Calculated properties

| Compound | Space group | System | Theory | Remark | Result | lab value |
|---|---|---|---|---|---|---|
| alpha′-Ag<sub>3</sub>In | Pm-3m, cubic | - | SevenNet-0 (machine-learned potential) | - | lowest optical phonon frequency at Γ (imaginary shown as negative) 73.04 cm-1 | - |
| KNa<sub>2</sub>SbCl<sub>6</sub> | P4/m, tetragonal | - | DFT-PBE | - | lowest optical phonon frequency at Γ (imaginary shown as negative) -117.4 cm-1 | - |
| TaNbCo<sub>4</sub> | P-6m2, hexagonal | -2.4% biaxial strain parallel to (0001) | SevenNet-0 (machine-learned potential) | - | strain energy E<sub>s</sub> 14.51 meV/atom; average in-plane stress (tensile positive) -7.789 GPa | - |
| ZrSnSe<sub>4</sub> | P-3m1, trigonal | - | PET-OMat-S+D3(BJ) (machine-learned potential) | - | mean atomic volume 25.1 Å³/atom | - |
| PbCl2 | P42/mnm | - | MS2 | - | calculated VBM–CBM gap 3.16 eV | PbCl2 (orthorhombic, Pnma): band gap 4.88 eV (298 K) |
| Pt4GeSi | P-6m2 | - | DFT-PBEsol | - | formation energy per atom -0.36 eV/atom | - |
| Li<sub>6</sub>O<sub>2</sub>ClBr | P4/mmm, tetragonal | +2% biaxial strain parallel to (001) | DFT (LDA) | - | mean atomic volume 11.5 Å³/atom | - |
| orthorhombic perovskite potassium niobium oxide | - | relaxed from Pm | MACE-MPA-0+D3(BJ) (machine-learned potential) | - | formation energy per atom -2.66 eV/atom | formation enthalpy -1336 kJ/mol (orthorhombic perovskite, powder, 298 K, oxide melt solution calorimetry with thermochemical cycle) |
| GaAl<sub>2</sub>BN<sub>4</sub> | Pmm2, orthorhombic | - | DFT-PBE | - | mean atomic volume 9.6 Å³/atom | - |
| alpha-quartz silicon dioxide | P3<sub>2</sub>21, trigonal | - | rVV10 | - | calculated VBM–CBM gap 5.48 eV | band gap 9.0 eV (quartz, approximate) |
| Ag<sub>5</sub>InSnSb | Pmm2, orthorhombic | +3% biaxial strain parallel to (001) | DFT (LDA) | - | mean atomic volume 19.2 Å³/atom | - |
| Y<sub>2</sub>Ga<sub>2</sub>AlN<sub>5</sub> | I-4m2, tetragonal | - | PET-OMAD-S (machine-learned potential) | - | elastic constant C<sub>44</sub> 20.33 GPa | - |
| La<sub>5</sub>YO<sub>9</sub> | R3, rhombohedral | +3.6% biaxial strain parallel to (0001) | DFT-PBE | - | m<sub>e</sub>* 1.25 m_e | - |
| AuAlCl<sub>4</sub> | C2/m, monoclinic | - | PBEsol+D3 | - | calculated VBM–CBM gap 1.74 eV | - |
| MoCrSb<sub>4</sub> | P2/m, monoclinic | -0.5% biaxial strain parallel to (001) | DFT-PBEsol | - | calculated VBM–CBM gap 0.00 eV | - |
| W<sub>2</sub>MoSi<sub>6</sub> | C222, orthorhombic | - | PET-OMat-S (machine-learned potential) | without LO-TO splitting | highest-frequency Γ mode without LO–TO splitting 414 cm-1 | - |